According to MS-PBEl, Ca4MgTe4S (space group Immm) has a computed band gap of 2.14 eV.
According to r²SCAN, CsRb3Se2 (space group P-4m2) has a computed band gap of 2.07 eV.
At the LDA level, zinc-blende GaP (space group F-43m) shows a computed band gap of 1.45 eV. When GaP (F-43m) is measured, the band gap is 2.26 eV (cubic, 300 K).
At the HSE level, Mg2GeS4 (space group I-42m) shows a computed band gap of 4.05 eV.
At the HSE level, LuScGe2O7 (space group C2) (lattice parameters set to LaScGe2O7 values) shows a computed band gap of 5.49 eV.
At the r2SCAN+SOC level, V5WC3 (space group P3m1) shows a computed band gap of 0.00 eV.
According to LDA, ordered Ga0.75Al0.25As (space group Amm2) has a computed band gap of 0.71 eV. Measurements on Ga0.75Al0.25As (alloy, F-43m) find a band gap of 1.81 eV (film, 300 K, direct, reflectivity).
According to AM05, Ni2B (space group I4/mcm) (ε_[001] = -1.2%, uniaxial) has a computed band gap of 0.00 eV. When unstrained Ni2B (I4/mcm) is measured, the band gap is 0 eV (metallic, no gap).
According to HSE, Fe2CoSi (space group F-43m) (lattice parameters set to Fe2CoGe values) has a computed band gap of 0.00 eV.
According to AM05, TiRuCN (space group R-3m) has a computed band gap of 0.00 eV.
At the r2SCAN-L level, NaBiSe2 (space group R3m) shows a computed band gap of 1.15 eV.
At the HSE12s level, In4AlN2Sb3 (space group R3m) shows a computed band gap of 0.00 eV.
At the LDA level, AlTe (space group P63/mmc) shows a computed band gap of 0.00 eV.
At the GGA-PBEsol level, Ta2PdSb3 (space group P-4m2) (lattice parameters set to Zr2PdSb3 values) shows a computed band gap of 0.00 eV.
According to RS-DDH, CaRhO6I (space group P312) has a computed band gap of 3.73 eV.
According to LDA, ordered Ge0.625Si0.375 (space group Cm) (biaxial ε∥ = -1%, (010) plane) has a computed band gap of 0.28 eV.
According to r2SCANh, LiRhS2 (space group P-3m1) has a computed band gap of 1.77 eV.
According to HSE, Ag2WS4 (space group I-42m) (ε_[100] = +2%, uniaxial) has a computed band gap of 1.97 eV.
According to r²SCAN, CoPtF6 (space group R-3) (biaxial ε∥ = -1.6%, (10-10) plane) (remark: doubtful: two programs disagree under PBEsol) has a computed band gap of 1.36 eV.
At the MS0 level, SrNi2Si2 (space group I4/mmm) (biaxial ε∥ = -3.6%, (001) plane) shows a computed band gap of 0.00 eV.
At the HSE level, Ta2O5 (space group Pmmn) (ε_[010] = -1.5%, uniaxial) shows a computed band gap of 3.91 eV. Experimentally, unstrained Ta2O5 (phase not stated) has a band gap of 4.2 eV (300 K).
At the HSE level, Ir2AlSi (space group Fm-3m) shows a computed band gap of 0.00 eV.
At the HSE06+D3(BJ) level, ordered HfS0.5Se0.5Te (space group P3m1) shows a computed band gap of 0.00 eV.
At the HSEsol level, CaZr2TeO8 (space group Cmmm) (biaxial ε∥ = -1.5%, (001) plane) shows a computed band gap of 4.34 eV.
According to HSE12, Hf3WO8 (space group Immm) (remark: doubtful) has a computed band gap of 1.44 eV.
According to HSE03, Mg10GdY (space group C2/m) has a computed band gap of 0.00 eV.
According to HSE, Mg2PN3 (space group Cmc21) has a computed band gap of 5.08 eV. Experimentally, it has a band gap of 5.0 eV (powder, diffuse reflectance).
According to optB88-vdW, BaHOBr (space group P63mc) has a computed band gap of 4.56 eV.
According to HSE, SrMg2Rh (space group R3m) has a computed band gap of 0.00 eV.
At the r²SCAN level, LaCoNiAs2 (space group I-4m2) (ε_[001] = -2%, uniaxial) (remark: doubtful: it relaxed to a cell whose proportions differ from the given one's by over 8%) shows a computed band gap of 0.00 eV.
According to mBEEF, Zn2LaPtGa (space group I4mm) has a computed band gap of 0.00 eV.
According to GGA-PBEsol, ordered Mg0.5Zn0.5GeP2 (space group I-4) (lattice parameters set to MgCdGe2P4 values) has a computed band gap of 0.89 eV.